{"formula": "InGa3AlSb5", "sg": "R3m", "case": "+2% biaxial strain in the (0001) plane", "xc": "GGA-PBE", "volume per atom [Å³/atom]": 32}
{"formula": "Zr₃SrBa₂O₉", "sg": "Pmm2", "xc": "GGA-PBEsol", "conduction-band effective mass [m_0]": 0.57}
{"formula": "In₂Te₅", "sg": "I4/m", "xc": "GGA-PBE", "shear modulus (VRH average) [GPa]": 11.30, "E_VRH [GPa]": 26.32, "elastic constant C11 [GPa]": 28.96, "elastic constant C12 [GPa]": -2.84, "elastic constant C13 [GPa]": 6.67}
{"formula": "Ba2YNbO6", "sg": "P4/mmm", "xc": "SevenNet-l3i5 (machine-learned potential)", "volume per atom [Å³/atom]": 16, "experimental value": "Ba2YNbO6 (Fm-3m): volume 14.99 Å³/atom (diffraction)"}